Simulation summary

Bi₃SbTe₆ [No. 160], under biaxial strain of -0.5% in the (001) plane
functional: GFN1-xTB (tight binding)
volume: 30.1 Å³/atom

SrTaP₂Cl [No. 46]
functional: PET-OMAD-S (machine-learned potential)
volume: 22.7 Å³/atom

1T-SnS₂
functional: PET-OMat-S+D3(BJ) (machine-learned potential)
volume: 22.6 Å³/atom

ordered ZnZr₀.₅Ti₀.₅O₃ [No. 12], under biaxial strain of +2% in the (001) plane
functional: DFT (r2SCAN)
volume: 12.7 Å³/atom

PbF4 [I4/mmm]
functional: PET-MAD-S 1.6+D3(BJ) (machine-learned potential)
volume: 14.7 Å³/atom
measured: volume 14.48 Å³/atom (diffraction)

Ge4S2TeSe [Pm]
functional: rVV10
volume: 25.0 Å³/atom

C₂Si [No. 156], under biaxial strain of -3.6% in the (0001) plane
functional: CHGNet 0.3.0 (machine-learned potential)
volume: 8.2 Å³/atom

GeSiO4 [Cmmm], -2% biaxial strain in the (001) plane
functional: PET-OMat-S (machine-learned potential)
volume: 8.6 Å³/atom